Formula & Space group & Case & Functional & Remark & Result & measured \\
\hline
Mg2CdZn2O5 & R3m & R3m order with 30% unlike pairs & SevenNet-l3i5 (machine-learned potential) & - & Voigt–Reuss–Hill shear modulus 34.42 GPa; isotropic Young's modulus in the Voigt–Reuss–Hill (VRH) scheme 93.90 GPa; second-order elastic constant C$_{11}$ 171.9 GPa; second-order elastic constant C$_{12}$ 85.74 GPa; second-order elastic constant C$_{13}$ 77.13 GPa; second-order elastic constant C$_{33}$ 214.5 GPa & - \\
Al4Se3S & P3m1 & - & PET-MAD-S 1.6+D3(BJ) (machine-learned potential) & - & Voigt–Reuss–Hill shear modulus 18.36 GPa; isotropic Young's modulus in the Voigt–Reuss–Hill (VRH) scheme 46.09 GPa; second-order elastic constant C$_{11}$ 104.5 GPa; second-order elastic constant C$_{12}$ 28.80 GPa; second-order elastic constant C$_{13}$ 8.80 GPa; second-order elastic constant C$_{33}$ 32.39 GPa & - \\
MnPtCoNi5 & Pmmm & - & SevenNet-0 (machine-learned potential) & - & Voigt–Reuss–Hill shear modulus 57.73 GPa; isotropic Young's modulus in the Voigt–Reuss–Hill (VRH) scheme 157.4 GPa; Poisson's ratio (Hill) 0.363; longitudinal sound velocity v$_{l}$ (polycrystalline) 5.006 km s⁻¹; transverse sound velocity v$_{t}$ of the polycrystalline aggregate 2.320 km s⁻¹; Debye temperature (elastic) 343.1 K & - \\
NbCuCo$_{2}$ & P4/mmm, No. 123 & - & SevenNet-0 (machine-learned potential) & doubtful: it relaxed to a cell whose proportions differ from the given one's by over 8% & Voigt–Reuss–Hill shear modulus 41.27 GPa; isotropic Young's modulus in the Voigt–Reuss–Hill (VRH) scheme 115.5 GPa; second-order elastic constant C$_{11}$ 214.3 GPa; second-order elastic constant C$_{12}$ 177.4 GPa; second-order elastic constant C$_{13}$ 161.3 GPa; second-order elastic constant C$_{33}$ 293.4 GPa & - \\
rock-salt cadmium sulphide & Fm$\bar{3}$m, No. 225 & - & DFT (PBEsol) & - & Voigt–Reuss–Hill shear modulus 38.46 GPa; isotropic Young's modulus in the Voigt–Reuss–Hill (VRH) scheme 100.3 GPa; second-order elastic constant C$_{11}$ 145.7 GPa; second-order elastic constant C$_{12}$ 55.23 GPa; second-order elastic constant C$_{44}$ 34.51 GPa; Poisson's ratio (Hill) 0.304 & CdS (P63mc): shear modulus 15 GPa, Young's modulus 45 GPa, Poisson's ratio 0.364 (isotropic average of measured elastic constants) \\
Ti$_{4}$CN$_{3}$ & C2/m, No. 12 & - & PET-MAD-S 1.6 (machine-learned potential) & - & Voigt–Reuss–Hill shear modulus 164.1 GPa; isotropic Young's modulus in the Voigt–Reuss–Hill (VRH) scheme 405.3 GPa & - \\
BaCrSb$_{2}$ & I4/mmm, No. 139 & - & PET-OMat-S (machine-learned potential) & not the ground state & Voigt–Reuss–Hill shear modulus 18.64 GPa; isotropic Young's modulus in the Voigt–Reuss–Hill (VRH) scheme 47.42 GPa; second-order elastic constant C$_{11}$ 65.29 GPa; second-order elastic constant C$_{12}$ 20.44 GPa; second-order elastic constant C$_{13}$ 26.39 GPa; second-order elastic constant C$_{33}$ 40.77 GPa & - \\
TaSF$_{2}$ & P4/mmm, No. 123 & - & PET-MAD-S 1.6 (machine-learned potential) & - & Voigt–Reuss–Hill shear modulus 43.17 GPa; isotropic Young's modulus in the Voigt–Reuss–Hill (VRH) scheme 114.7 GPa; second-order elastic constant C$_{11}$ 254.8 GPa; second-order elastic constant C$_{12}$ 21.63 GPa; second-order elastic constant C$_{13}$ 23.55 GPa; second-order elastic constant C$_{33}$ 370.2 GPa & - \\
Pb2Si4CGe5 & P3m1 & - & PET-OMat-S (machine-learned potential) & - & Voigt–Reuss–Hill shear modulus 9.85 GPa; isotropic Young's modulus in the Voigt–Reuss–Hill (VRH) scheme 27.82 GPa; second-order elastic constant C$_{11}$ 68.66 GPa; second-order elastic constant C$_{12}$ 32.80 GPa; second-order elastic constant C$_{13}$ 55.13 GPa; second-order elastic constant C$_{33}$ 77.80 GPa & - \\
TaNbC2 & Pmm2 & - & PET-OMAD-S (machine-learned potential) & - & Voigt–Reuss–Hill shear modulus 118.9 GPa; isotropic Young's modulus in the Voigt–Reuss–Hill (VRH) scheme 310.1 GPa; Poisson's ratio (Hill) 0.304; longitudinal sound velocity v$_{l}$ (polycrystalline) 6.215 km s⁻¹; transverse sound velocity v$_{t}$ of the polycrystalline aggregate 3.300 km s⁻¹; Debye temperature (elastic) 488.9 K & - \\
Cu$_{2}$SnSiO$_{4}$ & P$\bar{3}$m1, No. 164 & - & SevenNet-l3i5 (machine-learned potential) & - & Voigt–Reuss–Hill shear modulus 30.49 GPa; isotropic Young's modulus in the Voigt–Reuss–Hill (VRH) scheme 85.42 GPa; second-order elastic constant C$_{11}$ 151.3 GPa; second-order elastic constant C$_{12}$ 98.72 GPa; second-order elastic constant C$_{13}$ 156.2 GPa; second-order elastic constant C$_{33}$ 377.8 GPa & - \\
In2Ga3AuBi6 & P3m1 & - & PET-OMAD-S (machine-learned potential) & - & Voigt–Reuss–Hill shear modulus 10.02 GPa; isotropic Young's modulus in the Voigt–Reuss–Hill (VRH) scheme 27.69 GPa; second-order elastic constant C$_{11}$ 53.62 GPa; second-order elastic constant C$_{12}$ 28.66 GPa; second-order elastic constant C$_{13}$ 31.91 GPa; second-order elastic constant C$_{33}$ 61.09 GPa & - \\
CoPtPdNi & Cmmm & - & EAM (force field) & - & Voigt–Reuss–Hill shear modulus 54.06 GPa; isotropic Young's modulus in the Voigt–Reuss–Hill (VRH) scheme 149.3 GPa & - \\
PdNiSi2 & Pmn21 & - & SevenNet-0 (machine-learned potential) & doubtful: it relaxed to a cell whose proportions differ from the given one's by over 8% & Voigt–Reuss–Hill shear modulus 39.46 GPa; isotropic Young's modulus in the Voigt–Reuss–Hill (VRH) scheme 108.8 GPa; Poisson's ratio (Hill) 0.379; longitudinal sound velocity v$_{l}$ (polycrystalline) 5.464 km s⁻¹; transverse sound velocity v$_{t}$ of the polycrystalline aggregate 2.412 km s⁻¹; Debye temperature (elastic) 340.0 K & - \\
BaSrTiSnO6 & F-43m & - & rigid-ion Morse (force field) & - & Voigt–Reuss–Hill shear modulus 90.58 GPa; isotropic Young's modulus in the Voigt–Reuss–Hill (VRH) scheme 228.6 GPa; second-order elastic constant C$_{11}$ 251.0 GPa; second-order elastic constant C$_{12}$ 114.3 GPa; second-order elastic constant C$_{44}$ 109.4 GPa & - \\
zinc-blende AlP & F-43m & - & MACE-MPA-0 (machine-learned potential) & - & Voigt–Reuss–Hill shear modulus 44.38 GPa; isotropic Young's modulus in the Voigt–Reuss–Hill (VRH) scheme 115.3 GPa; second-order elastic constant C$_{11}$ 131.0 GPa; second-order elastic constant C$_{12}$ 78.37 GPa; second-order elastic constant C$_{44}$ 62.98 GPa; Poisson's ratio (Hill) 0.300 & - \\
SnSi$_{9}$ & Imm2, No. 44 & - & PET-OMAD-S (machine-learned potential) & - & Voigt–Reuss–Hill shear modulus 43.02 GPa; isotropic Young's modulus in the Voigt–Reuss–Hill (VRH) scheme 109.6 GPa; Poisson's ratio (Hill) 0.273; empirically predicted hardness H$_{V}$ 6.496 GPa; longitudinal sound velocity v$_{l}$ (polycrystalline) 6.885 km s⁻¹; transverse sound velocity v$_{t}$ of the polycrystalline aggregate 3.845 km s⁻¹ & - \\
NaLiTa$_{2}$O$_{6}$ & R3, No. 146 & - & SevenNet-l3i5 (machine-learned potential) & - & Voigt–Reuss–Hill shear modulus 34.59 GPa; isotropic Young's modulus in the Voigt–Reuss–Hill (VRH) scheme 90.87 GPa; second-order elastic constant C$_{11}$ 209.8 GPa; second-order elastic constant C$_{12}$ 112.1 GPa; second-order elastic constant C$_{13}$ 26.44 GPa; second-order elastic constant C$_{33}$ 89.11 GPa & - \\
Cs$_{2}$TaNbO$_{6}$ & P4/mmm, No. 123 & - & RPBE & - & Voigt–Reuss–Hill shear modulus 108.3 GPa; isotropic Young's modulus in the Voigt–Reuss–Hill (VRH) scheme 262.3 GPa; second-order elastic constant C$_{11}$ 294.0 GPa; second-order elastic constant C$_{12}$ 78.73 GPa; second-order elastic constant C$_{13}$ 79.25 GPa & - \\
ScGa$_{2}$AlN$_{4}$ & Pm, No. 6 & - & PET-MAD-S 1.6 (machine-learned potential) & - & Voigt–Reuss–Hill shear modulus 84.77 GPa; isotropic Young's modulus in the Voigt–Reuss–Hill (VRH) scheme 219.5 GPa & - \\
beta-HgS & F-43m & - & DFT (PBE) & - & Voigt–Reuss–Hill shear modulus 15.46 GPa; isotropic Young's modulus in the Voigt–Reuss–Hill (VRH) scheme 42.11 GPa; second-order elastic constant C$_{11}$ 61.37 GPa; second-order elastic constant C$_{12}$ 45.38 GPa; second-order elastic constant C$_{44}$ 24.01 GPa; Poisson's ratio (Hill) 0.362 & C11 81.3 GPa (cubic), C12 62.2 GPa (cubic), C44 26.4 GPa (β, 300 K) \\
MoSn$_{2}$ & P6$_{2}$22, No. 180 & using the MoPb$_{2}$ cell parameters & DFT (r2SCAN) & - & Voigt–Reuss–Hill shear modulus 44.94 GPa; isotropic Young's modulus in the Voigt–Reuss–Hill (VRH) scheme 110.1 GPa; second-order elastic constant C$_{11}$ 102.9 GPa; second-order elastic constant C$_{12}$ 28.69 GPa; second-order elastic constant C$_{13}$ 47.42 GPa & - \\
Hf$_{3}$SSe$_{5}$ & P3m1, No. 156 & - & PBE+D3(BJ) & - & Voigt–Reuss–Hill shear modulus 27.32 GPa; isotropic Young's modulus in the Voigt–Reuss–Hill (VRH) scheme 66.00 GPa; second-order elastic constant C$_{11}$ 125.8 GPa; second-order elastic constant C$_{12}$ 24.42 GPa; second-order elastic constant C$_{13}$ 9.02 GPa & - \\
CaF2-type nickel disilicide & - & - & MACE-MPA-0 (machine-learned potential) & - & Voigt–Reuss–Hill shear modulus 49.87 GPa; isotropic Young's modulus in the Voigt–Reuss–Hill (VRH) scheme 135.8 GPa; second-order elastic constant C$_{11}$ 219.6 GPa; second-order elastic constant C$_{12}$ 135.8 GPa; second-order elastic constant C$_{44}$ 55.99 GPa & - \\